DFT results

Within r2SCAN meta-GGA, wurtzite manganese sulfide (↑↑↓↓ spin order) is found to have a maximum site-projected spin moment of 4.268 μB and an E − E(FM start) of -64.38 meV per Mn atom. Experiment gives MnS (wurtzite, P63mc) an ordered moment of 5 μB (for Mn).
Within r2SCAN meta-GGA, ordered BaIn2.5Al1.5 (space group P-4m2) (biaxially strained by +0.75% in the (001) plane) is found to have an a-axis length of 4.877 Å, a c lattice constant of 11.69 Å, a ρ of 5.554 g/cm3, an average nearest-neighbor distance ⟨dNN⟩ of 2.990 Å, a shortest center-to-vertex distance in the Al coordination polyhedron of 2.731 Å and a distance from Al to its farthest first-shell neighbor of 2.815 Å.
Within HSE06 hybrid DFT, SrLu2HfO6 (space group R-3) (+2% biaxial strain in the (0001) plane) is found to have a strain along the (0001) plane normal of -1.014 %.
Within r2SCAN meta-GGA, MnPt4Li3 (space group Pmmm) is found to have a N(E) within ~0.2 eV of EF of 0.347 states/eV per atom, a spin polarization near the Fermi level of -8.78 % and a maximum site-projected spin moment of 4.160 μB.
cobalt digermanide (space group I4/mmm) was studied in WC, where its E_f equals 0.16 eV/atom.
Within DFT (PBEsol), InGa3Al4N2As6 (space group Cm) is found to have an atomic volume of 21.3 Å³/atom.
MnCoNbSi2 (space group I-4m2) was studied in r2SCAN meta-GGA (remark: not the ground state), where its N(E) within ~0.2 eV of EF equals 0.528 states/eV per atom, its spin polarization near the Fermi level equals -24.56 % and its maximum site-projected spin moment equals 3.098 μB.
Within optB88-vdW, BaSeP2O8 (space group C2/m) (-1.5% biaxial strain in the (001) plane) is found to have a calculated energy band gap of 3.24 eV.
Fe3CoNi4 (space group P4/mmm) was studied in DFT (PBEsol), where its ρ equals 8.979 g/cm3, its average nearest-neighbor distance ⟨dNN⟩ equals 2.455 Å, its a-axis length equals 2.455 Å, its c lattice constant equals 14.16 Å and its average of the 12 shortest interatomic distances from the Ni site equals 2.471 Å.
Within HISS, molybdenum trioxide (space group P6/mmm) is found to have a calculated energy band gap of 0.00 eV. As measured, MoO3 (orthorhombic alpha-MoO3, Pnma) has a band gap of 3.2 eV.
Within DFT-LDA, CSe2 (space group P-3m1) (remark: doubtful: it includes the strain energy of another functional's geometry) is found to have an E_f of 1.34 eV/atom.
UNiC2 (space group P4/nmm) was studied in HSE06 hybrid DFT (remark: doubtful), where its atomic volume equals 11.5 Å³/atom.